Compound, Space group, System, Theory, Bulk modulus [GPa], expt.
CaF6Rb2Zn, P4/mmm, -, DFT (LDA), 78, -
Hf4C3N, Pm-3m, -, PET-MAD-S 1.6 (machine-learned potential), 222, -
cubic tin dioxide, Pa-3, -, DFT-PBEsol, 212, "bulk modulus 307 GPa (powder, diamond-anvil X-ray diffraction)"
lead selenide (PbSe), Fm-3m, at 4 GPa, PET-OMat-S (machine-learned potential), 60, PbSe (Fm-3m) at ambient pressure: bulk modulus 54.1 GPa